Crystal, Symmetry, Method, Remark, Debye temperature derived from elastic moduli [K], lab value
trigonal PbH2CdO2Cl2, P3m1, WC, -, 210.3, -
monoclinic Cd3MgTe3Se, Pm, PET-MAD-S 1.6 (machine-learned potential), -, 168.3, -
wurtzite MgSe, P6_3mc, PET-OMAD-S (machine-learned potential), -, 210.1, -
InGa3AsSb3, R3m, DFT-PBEsol, -, 239.4, -
HfTaNb, I4mm, DFT-HSE06, -, 257.0, "HfTaNb (alloy, Im-3m): Debye temperature = 189 K (calorimetric, relaxation calorimetry)"
monoclinic Ba4PC, P2/m, DFT-PBEsol, -, 104.3, -
rhombohedral TiZnSc2O6, R-3, DFT-HSE06, -, 605.5, -
tetragonal Sc2CuAgS4, I-42m, DFT-r2SCAN, -, 227.5, -
trigonal InLiP, P-3m1, DFT-PBEsol, -, 342.2, -
CaBeZn2O4, I-42m, DFT-PBEsol, -, 439.5, -
tetragonal GaZn2AgTe4, I-42m, DFT-PBEsol, -, 205.6, -
W3Rh5, Amm2, DFT-PBEsol, -, 444.6, -
hexagonal Mg3BaTe4, P6_3/mmc, DFT-PBEsol, -, 236.4, -
hexagonal Ta4Sr2Ca5BaO18, P-6, DFT-PBEsol, -, 383.2, -
orthorhombic ZnNiGe, Imma, DFT-PBEsol, -, 343.9, -
rhombohedral BaLi4As2, R-3m, DFT-PBEsol, -, 343.8, -
CaCdCu4O6, Pmm2, DFT-PBEsol, -, 319.3, -
tetragonal AuNa3I2, I4/mmm, DFT-PBEsol, -, 145.2, -
orthorhombic Ge3N2O3, Cmcm, Hartree-Fock+SOC, doubtful: it relaxed to a cell whose proportions differ from the given one's by over 8%, 693.0, -
orthorhombic Al2GaInSb4, Amm2, PET-MAD-S 1.6 (machine-learned potential), -, 234.8, -
orthorhombic NbCu3Se2Te2, Cmm2, DFT-PBEsol, -, 231.0, -
monoclinic Rb4SiCN4, C2/m, DFT-PBEsol, -, 205.0, -
trigonal Fe2BaO6, P-31m, DFT-PBEsol, not the ground state, 408.5, -
rhombohedral KHSe, R3m, DFT-HSE06, -, 158.8, -
monoclinic GdSbO4, P2/c, DFT-r2SCAN, -, 446.5, -
cubic InCuZnZr, F-43m, DFT-PBEsol, -, 283.7, -
tetragonal AuCa2Sb, P4/mmm, DFT-PBEsol, -, 206.9, -
CsAgCdSe2, Cmme, SevenNet-0 (machine-learned potential), -, 104.7, -
tetragonal AlGaSrS4, P4/nbm, DFT-PBEsol, -, 315.6, -
Ta5Bi, Cmmm, SevenNet-l3i5 (machine-learned potential), doubtful: it relaxed to a cell whose proportions differ from the given one's by over 8%, 149.2, -
monoclinic Cu3Hg2, C2/m, DFT-r2SCAN, -, 184.7, -
La2PdSi3, Pmm2, DFT-PBEsol, -, 353.4, -